First-principles data

## YCuAsP [P4/nmm], Hf substituting for Y, 1 in 8
r2SCAN meta-GGA results
energy of substitution: 1.2 eV

## tetragonal Sc2Ni2Sn [P4/mbm, tetragonal]
DFT (PBEsol) results
E_f: -0.6 eV/atom

## monoclinic HfZrTa2Nb2N6 [Cm, monoclinic]
r2SCAN meta-GGA results
remark: doubtful: it includes the strain energy of another functional's geometry
alloy formation enthalpy from the Cm parent compounds HfTaNbN3 and ZrTaNbN3: -0.848 meV/atom

## orthorhombic GaIn3PAs3 [Amm2, orthorhombic], neutral vacant As site (next to 2 Ga and 2 In), 32-atom supercell, elemental reference states
DFT (PBE) results
formation energy: 2.7 eV

## wurtzite BP [P6_3mc, hexagonal], (10-10) surface, slab thickness = 13.8 Å
PBE+D4 results
remark: doubtful: it includes the strain energy of another functional's geometry
specific surface energy: 1.9 J/m²

## B2 RuAl [Pm-3m], (110) surface, 6.3 Å film
r2SCAN meta-GGA results
work function: 4.7 eV

## orthorhombic TiTaSi4 [F222, orthorhombic], Mo substitutional on Ti, 1 of 6 replaced
DFT-LDA results
near-Fermi-level density of states (DOS, window half-width ≈ 0.4 eV): 0.317 states/eV per atom

## In2PSb [R3m], (11-20) surface, 8.7 Å film
DFT (PBEsol) results
CBM depth below vacuum: 3.9 eV

## In2SeS [R3m], sheet, 4 layers
HSE06@PBE results
remark: doubtful
CBM depth below vacuum: 5.0 eV

## trigonal ordered Ga0.5Al0.5As [P3m1, trigonal]
r2SCAN meta-GGA results
computed minimum direct band gap: 1.207 eV

## trigonal GaAl2Sb3 [P3m1, trigonal], (11-20) surface, slab thickness = 6.6 Å
PET-MAD-S 1.6 (machine-learned potential) results
specific surface energy: 0.6 J/m²

## rhombohedral GaAlO3 [R-3, rhombohedral], (0001) surface, slab thickness = 17.7 Å
PW91 results
ionization potential (IP): 6.7 eV

## AgGa4 [Ccce]
DFT-LDA results
computed band gap: 0.0 eV

## rhombohedral ScVC2 [R-3m, rhombohedral], (11-20) surface, slab thickness = 4.6 Å
DFT (PBE) results
near-Fermi-level density of states (DOS, window half-width ≈ 0.2 eV): 0.580 states/eV per atom

## WO3 [P-421m], Ta substituting for W, 25% Ta
r2SCAN meta-GGA results
remark: doubtful: the moment doesn't fit the electron count, so bands are partly filled on this k-mesh
net spin magnetisation per cell: 0.778 Bohr magnetons
highest spin magnetic moment among all atomic sites: 0.217 Bohr magnetons

## zinc-blende CdO, (110) surface, slab thickness = 10.9 Å
PBE+D3(BJ) results
computed band gap: 0.5 eV
experiment: bulk CdO (Fm-3m): band gap = 0.84 eV (100 K, thermoreflectance)

## hexagonal Tl3Cl2I [P-6m2, hexagonal], neutral vacant Tl site (7-fold site), supercell of 24 atoms
DFT-LDA results
computed maximum gap around the Fermi energy: 2.116 eV
computed HOMO-LUMO energy gap ΔE_HL: 0.000 eV

## La3Sc [Imm2], (100) surface, 7.2 Å film
optB88-vdW results
near-Fermi-level density of states (DOS, window half-width ≈ 0.2 eV): 1.625 states/eV per atom

## In3Ga2As5 [I-4m2]
DFT (PBE) results
lattice parameter a: 4.251 Å
cell parameter along the c axis: 30.14 Å

## monoclinic GeSi2O6 [C2, monoclinic], Bi substitutional on Ge, 1 of 4 replaced
DFT (PBE) results
lattice parameter a: 9.077 Å
cell length b: 4.975 Å
cell parameter along the c axis: 5.640 Å
avg. dopant–NN distance (4 neighbors): 2.108 Å
relative variation of the volume per atom: 3.804 %

## NiAgAl2 [R3m]
EAM (force field) results
remark: doubtful: it relaxed to a cell whose proportions differ from the given one's by over 8%
bulk elastic modulus: 107 GPa

## ZrTi2N3 [Immm], (010) surface, 6.6 Å film
r2SCAN meta-GGA results
remark: doubtful: it includes the strain energy of another functional's geometry
specific surface energy: 1.5 J/m²

## GaP3O9 [Cc]
MACE-MPA-0+D3(BJ) (machine-learned potential) results
cell volume per atom: 12 Å³/atom

## rhombohedral Y3ScO6 [R3, rhombohedral], La substitutional on Y (site 2 of 3), 1 of 9 replaced
PW91 results
computed maximum gap around the Fermi energy: 4.394 eV
computed HOMO-LUMO energy gap ΔE_HL: 4.394 eV